DFT results

PBEsol gives rock-salt LiBr [Fm-3m] (remark: without LO-TO splitting) a highest-frequency Γ mode without LO–TO splitting of 181 cm^-1. Experiment gives LiBr (Fm-3m) a highest zone-centre phonon of 171 cm⁻¹ (film, 295 K, far-infrared transmission minimum).
PBE predicts that alpha-elemental tin (uniaxial strain ∥ [111]: +2%) (remark: without LO-TO splitting) has a highest-frequency Γ mode without LO–TO splitting of 179 cm^-1. In experiments on Sn (alpha (diamond cubic), Fd-3m), the highest zone-centre phonon is 196.7 cm⁻¹ (film, 300 K, Raman mapping).
PBE gives CuInS2 (copper indium disulfide) [R-3m, no. 166] (remark: without LO-TO splitting) a highest-frequency Γ mode without LO–TO splitting of 407 cm^-1. In the lab, CuInS2 (I-42d) shows a highest zone-centre phonon of 328 cm⁻¹ (infrared spectroscopy).
MEAM (force field) predicts that L11 PtCu ((0001) biaxial strain, ε = +3%) (remark: without LO-TO splitting) has a highest-frequency Γ mode without LO–TO splitting of 181 cm^-1.